Calculations on orthorhombic In3Ga3PSb5 [Pmm2] (-2.4% equibiaxial strain in (001)) with hybrid DFT (HSE06) yield a theoretical band gap of 0.00 eV.
Calculations on rhombohedral Al4Zr2C5 [R-3m] (-1.5% equibiaxial strain in (10-10)) with DFT (r2SCAN) yield a theoretical band gap of 0.00 eV.
Calculations on tetragonal Ba2SrAlO [P4/mmm] (lattice fixed to that of Ba2SrInO) with MS-PBEl yield a theoretical band gap of 0.00 eV.
With HSEsol, we obtain for trigonal Cs3RbK2Sb2 [P3m1] a theoretical band gap of 0.68 eV.
Calculations on CaIrO3-type magnesium metagermanate (ε_biax = +1% in the (001) plane, all other strains zero) with MN15 yield a theoretical band gap of 6.87 eV. Experiment gives unstrained MgGeO3 (Pbca) an optical gap of 5.68 eV (polycrystal, 295 K, diffuse reflectance).
Calculations on trigonal LuAgMo2O8 [P-3m1] (under an applied pressure of 20 GPa) with hybrid DFT (HSE06) yield a theoretical band gap of 4.01 eV. When LuAgMo2O8 (scheelite-type, I41/a) at ambient pressure is measured, the band gap is 3.08 eV.
Calculations on monoclinic Ga4Al2N5Sb [Cm] with BLYP yield a theoretical band gap of 0.00 eV.
Calculations on trigonal barium silicide [P-3m1] with AM05 yield a theoretical band gap of 0.00 eV. Experiment gives BaSi2 (Pnma) a band gap of 1.24 eV (diffuse reflectance).
With hybrid DFT (HSE06), we obtain for trigonal Ga2B4N5As [P3m1] a theoretical band gap of 0.00 eV.
With DFT-PBEsol, we obtain for Cd4LaZn [Pmma] (on the lattice of Mg4LaZn) a theoretical band gap of 0.00 eV.
With DFT-PBEsol, we obtain for CrCo3 [I4/mmm] (-1% biaxial strain in the (001) plane) (remark: doubtful) a theoretical band gap of 0.00 eV.
Calculations on orthorhombic MnCo4Al2Ga [Pmmm] with mBEEF (remark: doubtful) yield a theoretical band gap of 0.00 eV.